* CH7Ga3O [P-1], -3.6% biaxial strain in the (010) plane: TASK calculated smallest direct gap 3.583 eV
* triclinic C₁₈H₂₄N₂O₄ [P-1], at p = 2 GPa: HSE06+D3 calculated smallest direct gap 1.603 eV, hole mass (harmonic mean over directions) 1.356 m_e
* Ag4Ge2S4TeSe [Cm]: DFT (r2SCAN) calculated smallest direct gap 0.791 eV
* monoclinic C₂H₄N₂Se₂ [P2₁/c], at p = 2 GPa: DD-r2SCANH calculated smallest direct gap 3.337 eV
* CdZn4S2Se3 [R3m], -2.4% biaxial strain in the (0001) plane: hybrid DFT (HSE06) calculated smallest direct gap 2.324 eV, energy relative to the unstrained cell 11.13 meV/atom, mean in-plane stress, positive in tension -3.209 GPa
* orthorhombic Na₃AsS₄ [Pmn2₁], at the lattice parameters of Ag₃AsS₄: PBE0 calculated smallest direct gap 3.717 eV
* chalcopyrite MgSiAs₂ [I-42d], (100) plane strained biaxially by -4.5%: HLE17 calculated smallest direct gap 1.811 eV; vs measured: unstrained MgSiAs2 (I-42d): band gap = 1.83 eV
* wurtzite ZnS, from an initial WZ structure: evGW@r2SCAN calculated smallest direct gap 4.021 eV; vs measured: band gap = 3.91 eV (2H, 2 K, gap at Gamma)
* orthorhombic Tl₂PdF₃Br [Amm2], shear strain of +6.75% between the [001] and [100] directions: B3PW91 calculated smallest direct gap 3.226 eV
* orthorhombic ordered La₂Hf₀.₅Zr₀.₅O₅ [Amm2]: rMS-RPBEl calculated smallest direct gap 4.261 eV
* stannite Cu2ZnSiTe4 [I-42m]: rSCAN calculated smallest direct gap 0.604 eV; vs measured: band gap = 1.47 eV (tetragonal)
* rhombohedral Mg₃Hg₄Se₂Te₅ [R3m]: hybrid DFT (HSE06) calculated smallest direct gap 0.542 eV
* chalcopyrite-type ZnSnP₂, (001) plane strained biaxially by +1%: PBEsol+D3(BJ) calculated smallest direct gap 0.857 eV; vs measured: ZnSnP2 (chalcopyrite, I-42d): band gap = 1.45 eV (300 K, direct, undoped)
* Al5GaPBi2Sb3 [Cm]: B1WC calculated smallest direct gap 0.842 eV
* stannite Cu2ZnSiS4 [I-42m], +1.6% biaxial strain in the (110) plane, other dimensions held: hybrid DFT (HSE06) calculated smallest direct gap 2.409 eV, median energy of the optical transitions 7.268 eV, energy relative to the unstrained cell 5.574 meV/atom, mean in-plane stress, positive in tension 3.593 GPa; vs measured: unstrained Cu2ZnSiS4 (wurtz-stannite, Pmn21): smallest direct gap = 3.39 eV (single crystal, E perpendicular to c, extrapolated to 0 K, piezoreflectance)
* monoclinic In₃Al₃As₄P₂ [Cm], at p = 2 GPa: evGW@r2SCAN calculated smallest direct gap 1.978 eV
* ZnAl2O4 spinel [Fd-3m], +0.5% uniaxial strain along [110]: hybrid DFT (HSE06) calculated smallest direct gap 5.914 eV, energy relative to the unstrained cell 0.177 meV/atom, uniaxial stress, positive in tension 1.427 GPa
* rhombohedral Sr₂TiPbO₆ [R-3]: hybrid DFT (HSE06) calculated smallest direct gap 3.424 eV, hole mass (harmonic mean over directions) 0.949 m_e
* orthorhombic ordered Ba₀.₅Ca₀.₅TiO₃ [Pmm2], (100) plane strained biaxially by -1.2%: hybrid DFT (HSE06) calculated smallest direct gap 3.756 eV
* monoclinic BaAg₂GeS₃Se [P2₁], (100) plane strained biaxially by -2%: HSE12 calculated smallest direct gap 1.932 eV
* orthorhombic LiTaO₃ [Pnma], at p = 12 GPa: DD-r2SCANH (remark: doubtful: the step to a band edge, which was taken from another method's bands, may not hold here) calculated smallest direct gap 5.220 eV; vs measured: LiTaO3 (R3c) at ambient pressure: smallest direct gap = 4.9 eV (298 K)
* tetragonal Sr₂CaBN₃ [P4/mmm]: hybrid DFT (HSE06) calculated smallest direct gap 1.716 eV
* tetragonal Ca₄ZnO₅ [I4]: N12-SX calculated smallest direct gap 5.032 eV
* orthorhombic Al₄CO₄ [Cmc2₁], (001) plane strained biaxially by +2%: evGW0@PBEsol calculated smallest direct gap 5.874 eV